DFT results

LDA run on Sr2TiPbO6 (space group P4/mmm) finished: volume per atom = 13.2 A^3/atom
MACE-MPA-0 (machine-learned potential) run on Ti3Ir3GeSi2 (space group P-62m) (remark: without LO-TO splitting) finished: highest phonon wavenumber at q = 0 (without LO–TO splitting) = 374 cm^-1
GGA-PBE run on Cu2Te (space group Fm-3m), at 3 GPa (remark: without LO-TO splitting) finished: highest phonon wavenumber at q = 0 (without LO–TO splitting) = 123 cm^-1
AM05 run on KCaZrBiO6 (space group F-43m) (remark: without LO-TO splitting) finished: highest phonon wavenumber at q = 0 (without LO–TO splitting) = 800 cm^-1
GGA-PBEsol run on Ru (space group Fm-3m) finished: Fermi-level density of states = 1.067 states/eV per atom, mean magnitude of the group velocity on the Fermi surface = 6.817 10⁵ m/s
r²SCAN+D3(BJ)-ATM run on zinc-blende BSb finished: mean electronic dielectric constant ε_∞ = 10.74, n_avg (long-wavelength limit, mean over directions) = 3.277, extraordinary minus ordinary refractive index = 0.000
GGA-PBE run on WVO4 (space group Cmmm), spin-restricted finished: density of states within about 0.4 eV of the Fermi energy = 0.624 states/eV per atom, energy relative to the solution obtained from ferromagnetic initial spins = 133.6 meV per V atom
GGA-PBEsol run on MgSnTe2 (space group P4/mmm) finished: G_VRH = 29.53 GPa, VRH-averaged elastic modulus E = 74.13 GPa, single-crystal elastic constant C11 = 89.17 GPa, single-crystal elastic constant C12 = 50.50 GPa, single-crystal elastic constant C13 = 11.93 GPa, single-crystal elastic constant C33 = 126.8 GPa
GGA-PBE run on 4H-SiC, biaxially strained by +3% in the (0001) plane, cell otherwise fixed finished: harmonic mean of the directional hole effective masses = 0.521 m₀, strain-induced change in total energy = 32.22 meV/atom, mean in-plane stress (negative in compression) = 15.42 GPa [experimental value: unstrained SiC (4H, P63mc): hole mass 1 m_e (300 K)]
GGA-PBEsol run on monoclinic Cd3TeO6 finished: unit-cell parameter a = 5.516 angstrom, unit cell dimension b = 5.664 angstrom, unit-cell edge length c = 9.771 angstrom, ρ = 7.387 g cm⁻³, mean nearest-neighbour distance = 2.033 angstrom, lattice parameter β (conventional cell) = 124.3 degrees [experimental value: a = 5.499, b = 5.639 Å (X-ray diffraction, on the paper's own axes)]
GGA-PBE run on Fe5Si3 (space group P63/mcm), +2% equibiaxial strain in (0001) finished: net magnetic moment μ = 1.04 μB/atom [experimental value: unstrained Fe5Si3 (D8_8 (Mn5Si3 type), P63/mcm): saturation moment per atom 0.606 μB (0 K)]
r²SCAN run on ordered Ga0.5Al0.5P (space group P3m1) finished: volume per atom = 20.6 A^3/atom
GGA-PBE run on ZrNbO4 (space group P4/mmm) finished: ρ = 6.366 g cm⁻³, mean nearest-neighbour distance = 2.181 angstrom, unit-cell parameter a = 3.588 angstrom, unit-cell edge length c = 5.028 angstrom, average distance from the Nb site to its 8 nearest neighbors = 2.175 angstrom
LDA run on cubic CsPbBr3 (space group Pm-3m), -3% uniaxial strain along [110] finished: harmonic mean of the directional hole effective masses = 0.131 m₀ [experimental value: unstrained CsPbBr3 (Pnma): hole mass 0.24 m_e (single crystal, angle-resolved photoelectron spectroscopy)]
GGA-PBEsol run on In6PAs5 (space group P3m1), -2.4% equibiaxial strain in (0001) finished: strain-induced change in total energy = 12.34 meV/atom, mean in-plane stress (negative in compression) = -3.058 GPa
LAK run on HfMoTi2O8 (space group Cmmm) (remark: doubtful: it includes the strain energy of another functional's geometry) finished: formation energy from the elements = -3.20 eV atom⁻¹
r²SCAN run on W2TeO9 (space group Cmmm) finished: calculated band gap E_g = 0.93 eV
GGA-PBEsol run on ScV2N2Br (space group P-6m2), +4.5% uniaxial strain parallel to [1-100] finished: density of states within about 0.2 eV of the Fermi energy = 0.756 states/eV per atom, strain-induced change in total energy = 19.03 meV/atom, stress along the uniaxial loading direction (positive for tension) = 10.34 GPa
GGA-PBE run on MgCd7O8 (space group R3m) finished: ρ = 5.984 g cm⁻³, mean nearest-neighbour distance = 2.176 angstrom, unit-cell parameter a = 3.569 angstrom, unit-cell edge length c = 70.87 angstrom, average distance from the Cd site to its 4 nearest neighbors = 2.213 angstrom
HSE06@PBE run on alpha-AlPO4 finished: calculated band gap E_g = 7.46 eV [experimental value: AlPO4 (phase not stated): optical gap 8.1 eV]
optB88-vdW run on Hf2Au (space group I4/mmm), +1.5% equibiaxial strain in (001) (remark: without LO-TO splitting) finished: highest phonon wavenumber at q = 0 (without LO–TO splitting) = 160 cm^-1
GGA-PBE run on rock-salt NaF, -0.75% equibiaxial strain in (111) finished: volume per atom = 12.8 A^3/atom [experimental value: unstrained NaF (Fm-3m): volume 12.49 Å³/atom (341 K, diffraction)]
rSCAN run on WS2 (space group R3m) (remark: doubtful: it includes the strain energy of another functional's geometry) finished: ΔE relative to 2H = 2.03 meV/atom
r²SCAN+SOC run on PbZnTe2 (space group I4/mcm) finished: calculated band gap E_g = 0.00 eV
GGA-PBEsol run on Fe3C (space group Pnma), -2.4% equibiaxial strain in (001) finished: density of states within about 0.4 eV of the Fermi energy = 1.030 states/eV per atom, spin polarisation of the electronic states near the Fermi level = -1.88 %, highest spin magnetic moment among all atomic sites = 1.691 μ_B, mean in-plane stress (negative in compression) = -9.115 GPa
GGA-PBE run on antifluorite Cu2Se (space group Fm-3m) finished: formation energy from the elements = 0.01 eV atom⁻¹ [experimental value: formation enthalpy -55 kJ/mol (α cubic)]
GGA-PBE run on IrPtSi2 (space group P21/m), -0.75% equibiaxial strain in (001) finished: unit-cell parameter a = 5.432 angstrom, unit cell dimension b = 3.553 angstrom, unit-cell edge length c = 6.134 angstrom, ρ = 12.44 g cm⁻³, mean nearest-neighbour distance = 2.420 angstrom, smallest first-neighbour distance of iridium = 2.407 angstrom
GGA-PBE run on TaSiCSn (space group Pmm2), on the lattice of GeSiCSn finished: calculated band gap E_g = 0.00 eV
HSE06@PBE run on ordered Ga0.5Al0.5N (space group P3m1) finished: calculated band gap E_g = 3.87 eV
GGA-PBEsol run on ordered Ga0.5In0.5N (space group R-3m), -3.6% equibiaxial strain in (0001) finished: strain-induced change in total energy = 44.51 meV/atom, mean in-plane stress (negative in compression) = -19.00 GPa
LDA run on B6PSb5 (space group P3m1) finished: single-crystal elastic constant C33 = 276.6 GPa, single-crystal elastic constant C44 = 84.57 GPa, Voigt-Reuss-Hill Poisson ratio ν_VRH = 0.185, Vickers hardness (empirical model) = 14.08 GPa, longitudinal sound velocity v_l (polycrystalline) = 6.409 km/s, aggregate shear-wave velocity V_S = 3.982 km/s
GGA-PBEsol run on RuNiCu (space group P3m1) finished: density of states within about 0.2 eV of the Fermi energy = 1.141 states/eV per atom, Drude ħω_p (rms average over x, y and z) = 6.080 eV, ω_p (basal plane) = 6.468 eV, ħω_p,c = 5.220 eV, directionally averaged resistivity–mean free path product = 6.210 10⁻¹⁶ Ω m², basal-plane ρλ = 5.376 10⁻¹⁶ Ω m²